Calculated properties

crystal & space group & theory & remark & result & experiment \\
\hline
FeSn & P4/mmm & r2SCAN & - & max. atomic moment 2.37 Bohr magnetons; magnetisation μ0M 0.00 T; Fermi-level spin polarization magnitude 0.00 %; energy of the lowest non-ferromagnetic order relative to the ferromagnetic state -89 meV per magnetic atom & FeSn (hexagonal kagome (CoSn type), P6/mmm): ordered moment = 1.85 μB (for Fe, 100 K) \\
rhombohedral BeFeGeO₄ & R3, no. 146 & r2SCAN+U & - & max. atomic moment 3.35 Bohr magnetons; magnetisation μ0M 0.00 T; energy of the lowest non-ferromagnetic order relative to the ferromagnetic state -1 meV per magnetic atom & - \\
rhombohedral LiVS₂ & R-3m, no. 166 & r2SCAN+rVV10 & the magnetic order is undecided & max. atomic moment 1.64 Bohr magnetons; magnetisation μ0M 0.00 T & - \\
trigonal Ba₂Sr₂HgMn₂O₉ & P321, no. 150 & r2SCAN+U & the magnetic order is undecided & max. atomic moment 2.61 Bohr magnetons; magnetisation μ0M 0.00 T; energy of the lowest non-ferromagnetic order relative to the ferromagnetic state -12 meV per magnetic atom & - \\
monoclinic Mn₃Al₄Si₂C₂ & C2/c, no. 15 & r2SCAN & - & max. atomic moment 3.06 Bohr magnetons; magnetisation μ0M 0.00 T; Fermi-level spin polarization magnitude 0.00 %; energy of the lowest non-ferromagnetic order relative to the ferromagnetic state -104.3 meV per magnetic atom & - \\
NbVB2C & R3m & r2SCAN & - & max. atomic moment 0.60 Bohr magnetons; magnetisation μ0M 0.00 T; Fermi-level spin polarization magnitude 0.00 %; energy of the lowest non-ferromagnetic order relative to the ferromagnetic state -9.8 meV per magnetic atom & - \\
rhombohedral Ba₇O₆ & R-3, no. 148 & r2SCAN+rVV10 & - & max. atomic moment 0.03 Bohr magnetons; magnetisation μ0M 0.04 T; Fermi-level spin polarization magnitude 0.00 % & - \\
orthorhombic Mg₂VO₃ & Fddd, no. 70 & r2SCAN+U & - & max. atomic moment 2.19 Bohr magnetons; magnetisation μ0M 0.00 T; energy of the lowest non-ferromagnetic order relative to the ferromagnetic state -199 meV per magnetic atom & - \\
rhombohedral Cr₂Rh₄Ga₂Al₅ & R-3m, no. 166 & r2SCAN & - & max. atomic moment 3.07 Bohr magnetons; magnetisation μ0M 0.00 T; Fermi-level spin polarization magnitude 0.00 %; energy of the lowest non-ferromagnetic order relative to the ferromagnetic state -8.2 meV per magnetic atom & - \\
rhombohedral Ti₃Cu₅ZnIn & R3m, no. 160 & r2SCAN & the magnetic order is undecided & max. atomic moment 0.45 Bohr magnetons; magnetisation μ0M 0.00 T; Fermi-level spin polarization magnitude 0.00 %; energy of the lowest non-ferromagnetic order relative to the ferromagnetic state -1 meV per magnetic atom & - \\
rhombohedral Bi₂VTe₄ & R-3m, no. 166 & r2SCAN+rVV10 & the magnetic order is undecided & max. atomic moment 2.70 Bohr magnetons; magnetisation μ0M 0.16 T; energy of the lowest non-ferromagnetic order relative to the ferromagnetic state 0.0 meV per magnetic atom & - \\
tetragonal Ce₂O₂Se & I4/mmm, no. 139 & r2SCAN & - & max. atomic moment 0.91 Bohr magnetons; magnetisation μ0M 0.24 T; energy of the lowest non-ferromagnetic order relative to the ferromagnetic state 2 meV per magnetic atom & - \\
Cu2ZnPtO4 & Cmmm & r2SCAN+U & - & max. atomic moment 0.61 Bohr magnetons; magnetisation μ0M 0.00 T; energy of the lowest non-ferromagnetic order relative to the ferromagnetic state -14 meV per magnetic atom & - \\
β-Cu₂V₂O₇ & - & r2SCAN+U & - & max. atomic moment 0.72 Bohr magnetons; magnetisation μ0M 0.00 T; energy of the lowest non-ferromagnetic order relative to the ferromagnetic state -8 meV per magnetic atom & Cu2V2O7 (Fdd2): ordered moment = 0.84 μB (for Cu, 5 K, neutron powder diffraction) \\
monoclinic Ag₂CuO₄ & P2₁/c, no. 14 & r2SCANh & - & max. atomic moment 0.18 Bohr magnetons; magnetisation μ0M 0.13 T & - \\
tetragonal BaMnSnBi & I4/mmm, no. 139 & r2SCAN+rVV10 & - & max. atomic moment 4.24 Bohr magnetons; magnetisation μ0M 0.00 T; Fermi-level spin polarization magnitude 0.00 %; energy of the lowest non-ferromagnetic order relative to the ferromagnetic state -286 meV per magnetic atom & - \\
Ba8Fe7GaSi4O28 & P1 & r2SCAN+U & the magnetic order is undecided & max. atomic moment 3.74 Bohr magnetons; magnetisation μ0M 0.08 T; energy of the lowest non-ferromagnetic order relative to the ferromagnetic state -106 meV per magnetic atom & - \\
fingerite (Cu₁₁V₆O₂₆) & - & r2SCAN+U & - & max. atomic moment 0.71 Bohr magnetons; magnetisation μ0M 0.00 T; energy of the lowest non-ferromagnetic order relative to the ferromagnetic state -9 meV per magnetic atom & - \\
rhombohedral Sr₆Ni₅O₁₅ & R32, no. 155 & r2SCAN+U & the magnetic order is undecided & max. atomic moment 1.68 Bohr magnetons; magnetisation μ0M 0.07 T; energy of the lowest non-ferromagnetic order relative to the ferromagnetic state -1 meV per magnetic atom & - \\
FeScAl(PO4)3 & R3c & r2SCAN+U & - & max. atomic moment 3.95 Bohr magnetons; magnetisation μ0M 0.00 T; energy of the lowest non-ferromagnetic order relative to the ferromagnetic state -18.5 meV per magnetic atom & - \\
orthorhombic Sr₄HgSi & Pmc2₁, no. 26 & r2SCAN & the magnetic order is undecided & max. atomic moment 0.03 Bohr magnetons; magnetisation μ0M 0.01 T; Fermi-level spin polarization magnitude 5 % & - \\
Ni10Ge2SbO16 & R-3m & r2SCAN & - & max. atomic moment 1.59 Bohr magnetons; magnetisation μ0M 0.30 T; Fermi-level spin polarization magnitude 28 %; energy of the lowest non-ferromagnetic order relative to the ferromagnetic state -51 meV per magnetic atom & - \\
monoclinic VMn₅Al₂Si₁₀ & C2, no. 5 & r2SCAN & - & max. atomic moment 1.63 Bohr magnetons; magnetisation μ0M 0.00 T; energy of the lowest non-ferromagnetic order relative to the ferromagnetic state -33.5 meV per magnetic atom & - \\
orthorhombic Sr₆PbFe₄O₁₀Br₄Cl₂ & Pmm2, no. 25 & r2SCAN+U & - & max. atomic moment 3.77 Bohr magnetons; magnetisation μ0M 0.00 T; energy of the lowest non-ferromagnetic order relative to the ferromagnetic state -292 meV per magnetic atom & - \\
rhombohedral Sc₃AsSe & R3m, no. 160 & r2SCAN & the magnetic order is undecided & max. atomic moment 0.35 Bohr magnetons; magnetisation μ0M 0.14 T; Fermi-level spin polarization magnitude 15 %; energy of the lowest non-ferromagnetic order relative to the ferromagnetic state 1 meV per magnetic atom & - \\
monoclinic Fe₇GaTe₈ & C2, no. 5 & r2SCAN & - & max. atomic moment 3.21 Bohr magnetons; magnetisation μ0M 0.00 T; energy of the lowest non-ferromagnetic order relative to the ferromagnetic state -127 meV per magnetic atom & - \\
monoclinic La₂MnHfO₆ & P2₁/c, no. 14 & r2SCAN+U & - & max. atomic moment 4.25 Bohr magnetons; magnetisation μ0M 0.00 T; energy of the lowest non-ferromagnetic order relative to the ferromagnetic state -2 meV per magnetic atom & - \\
tetragonal ErFeC & P4₂/mmc, no. 131 & r2SCAN & 4f moments left out & max. atomic moment 1.98 Bohr magnetons; magnetisation μ0M 0.00 T; Fermi-level spin polarization magnitude 0.00 %; energy of the lowest non-ferromagnetic order relative to the ferromagnetic state -199 meV per magnetic atom & - \\
Sr4BiO7 & P21 & r2SCAN & the magnetic order is undecided & max. atomic moment 0.80 Bohr magnetons; magnetisation μ0M 0.06 T; energy of the lowest non-ferromagnetic order relative to the ferromagnetic state 0.0 meV per magnetic atom & - \\
full-Heusler Rh₂MnGe & - & r2SCAN & - & max. atomic moment 3.87 Bohr magnetons; magnetisation μ0M 1.06 T; Fermi-level spin polarization magnitude 86 %; energy of the lowest non-ferromagnetic order relative to the ferromagnetic state 153 meV per magnetic atom & net moment = 1.16 μB/atom \\
trigonal Y₂TaC₂ & P-3m1, no. 164 & r2SCAN+D4 & - & max. atomic moment 0.02 Bohr magnetons; magnetisation μ0M 0.03 T; Fermi-level spin polarization magnitude 18 % & - \\
tetragonal Fe₂CoPt & P4/mmm, no. 123 & r2SCAN & - & max. atomic moment 3.19 Bohr magnetons; magnetisation μ0M 0.00 T; Fermi-level spin polarization magnitude 0.00 %; energy of the lowest non-ferromagnetic order relative to the ferromagnetic state -4 meV per magnetic atom & - \\